Calculated properties

- ordered In0.375Ga0.625Sb (space group P3m1): PET-MAD-S 1.6 (machine-learned potential) min. optical phonon freq. at Γ (imag. as negative) 20.50 cm-1
- Cd2HgS2Se (space group P3m1): Stillinger-Weber (force field) min. optical phonon freq. at Γ (imag. as negative) 54.38 cm-1
- NaBrF6 (space group R-3): GGA-PBEsol min. optical phonon freq. at Γ (imag. as negative) -67.18 cm-1
- ordered ZnS0.5Se0.5 (space group P-4m2), ε_biax = +0.8% in the (110) plane: revPBE+D3 min. optical phonon freq. at Γ (imag. as negative) 58.30 cm-1
- Ag3In (space group Pm-3m), constrained to the Cd3In lattice: DFT-LDA min. optical phonon freq. at Γ (imag. as negative) 58.25 cm-1
- 1T-HfS2 (space group P-3m1), ε_biax = +1.5% in the (0001) plane: PBE+D3(BJ) min. optical phonon freq. at Γ (imag. as negative) 148.1 cm-1, ⟨ε_∞⟩ 8.631, n_avg (long-wavelength limit, mean over directions) 2.938 [measured: unstrained HfS2 (P-3m1): electronic permittivity = 6.3 (in the basal plane, FTIR micro-reflectance), refractive index = 2.49]
- CaGa2P2 (space group P6_3/mmc), ε_biax = +1.6% in the (0001) plane: GGA-PBE min. optical phonon freq. at Γ (imag. as negative) 56.27 cm-1
- L12-ordered PtFe3: EAM (force field) min. optical phonon freq. at Γ (imag. as negative) 144.6 cm-1
- NiCuAl2 (space group P4/mmm), +1% biaxial strain in the (100) plane: r²SCAN min. optical phonon freq. at Γ (imag. as negative) 152.1 cm-1
- cubic TiS2, at p = 8 GPa: PET-OMAD-S (machine-learned potential) min. optical phonon freq. at Γ (imag. as negative) 117.2 cm-1
- ordered Sc0.5In0.5N (space group R-3m): GGA-PBE min. optical phonon freq. at Γ (imag. as negative) 124.2 cm-1
- ordered Cd0.5Hg0.5Se (space group P-4m2): Stillinger-Weber (force field) min. optical phonon freq. at Γ (imag. as negative) 82.31 cm-1